DFT results

Within G0W0@r2SCAN, plus r2SCAN's shift by spin-orbit coupling, orthorhombic B$_{3}$NO$_{10}$Pb$_{3}$ in Pnma (geometry: r2SCAN) is found to have a theoretical band gap of 5.7 eV. Within hybrid DFT (HSE06), tetragonal Ge$_{2}$Na$_{2}$Se$_{6}$Zn in I4/mcm (using the r2SCAN-rVV10 relaxed structure) is found to have a theoretical band gap of 2.2 eV. In experiments on Ge2Na2Se6Zn (tetragonal), the band gap is 2.36 eV. orthorhombic Ba$_{2}$In$_{2}$Se$_{5}$ in Pbca was studied in r2SCANh, where its theoretical band gap equals 2.5 eV. Cu12Sb4S13 in I-43m was studied in HSE06, corrected for spin-orbit coupling, where its theoretical band gap equals 0.0 eV. orthorhombic Ga$_{2}$GeS$_{6}$Sn in Fdd2 (using the r2SCAN-rVV10 relaxed structure) was studied in r2SCAN0, where its theoretical band gap equals 3.1 eV. Within r2SCANh, cubic BiLaPd in F$\bar{4}$3m is found to have a theoretical band gap of 0.7 eV. Experiment gives it a band gap of 0.05 eV (polycrystal, Arrhenius slope of high-temperature resistivity). hexagonal AsCs$_{3}$ in P6$_{3}$cm (using the r2SCAN-rVV10 relaxed structure) was studied in B3LYP, where its theoretical band gap equals 1.0 eV. Within AM05, cubic Be$_{2}$C in Fm$\bar{3}$m is found to have a theoretical band gap of 1.0 eV. Within QSGW, orthorhombic KNb$_{3}$O$_{8}$ in Cmcm (geometry: r2SCAN) is found to have a theoretical band gap of 5.7 eV. In experiments on KNb3O8 (Cmcm), the optical gap is 3.06 eV (solid-state synthesis, photocatalyst powder). Within r2SCAN with its own U and V, 1T-PtS$_{2}$ in P$\bar{3}$m1 (using the r2SCAN-rVV10 relaxed structure) is found to have a theoretical band gap of 0.8 eV. When it is measured, the band gap is 0.95 eV (layer-type structure). Within revTPSS, β-GeS2 in P21/c (remark: it relaxed far from the starting structure) is found to have a theoretical band gap of 2.6 eV. Experiment gives GeS2 (amorphous) an optical gap of 3.15 eV. perovskite F$_{3}$KMg was studied in B3LYP, where its theoretical band gap equals 9.6 eV. NbSbO4 in Pna21 was studied in BLYP, where its theoretical band gap equals 2.6 eV. When it is measured, the band gap is 3.12 eV (powder). Within r2SCAN+rVV10, In4(P2S6)3 in P21/c is found to have a theoretical band gap of 1.9 eV. Within r2SCANh, stannite CdCu$_{2}$Se$_{4}$Sn in I$\bar{4}$2m is found to have a theoretical band gap of 0.6 eV. In experiments on it, the band gap is 0.94 eV (stannite, 300 K, direct, average or recommended value). Within HSE06 with spin-orbit coupling, carlinite (STl$_{2}$) (using the r2SCAN-rVV10 relaxed structure) is found to have a theoretical band gap of 1.2 eV. When it is measured, the band gap is 1.12 eV (anti-CdI2-type superstructure, optical absorption). orthorhombic O$_{6}$RbTe$_{2}$Y in Pnma was studied in hybrid DFT (HSE06), where its theoretical band gap equals 4.5 eV. Within rVV10, full-Heusler Ru$_{2}$SiTi is found to have a theoretical band gap of 0.0 eV. In the lab, it shows a band gap of 0.24 eV (polycrystal). Within r2SCAN0, pyrite-type As$_{2}$Pt is found to have a theoretical band gap of 1.4 eV. In experiments on As2Pt (Pa-3), the band gap is 0.8 eV (polycrystal, thermal gap, approximate, sintered sample, from 700-1000 K data, resistivity vs temperature). cubic diamond (C) (geometry: r2SCAN) was studied in DD-RSH-CAM, where its theoretical band gap equals 5.6 eV. In the lab, it shows a band gap of 5.5 eV (diamond, 300 K). Ba2BiInS5 in Cmc21 was studied in SCAN, where its theoretical band gap equals 1.8 eV. When it is measured, the band gap is 1.55 eV (UV-vis-NIR optical absorption). tenorite (CuO) was studied in HSEsol, where its theoretical band gap equals 2.5 eV. Within GLLB-SC, vacancy-ordered double perovskite Cs2SnBr6 in Fm-3m (on the r2SCAN+rVV10 structure) is found to have a theoretical band gap of 2.8 eV. Within revPBE+D3, CdMoO6Te in P-421m, #113 (remark: D3 may have made this false) is found to have a theoretical band gap of 3.1 eV. In experiments on it, the band gap is 3.59 eV (tetragonal).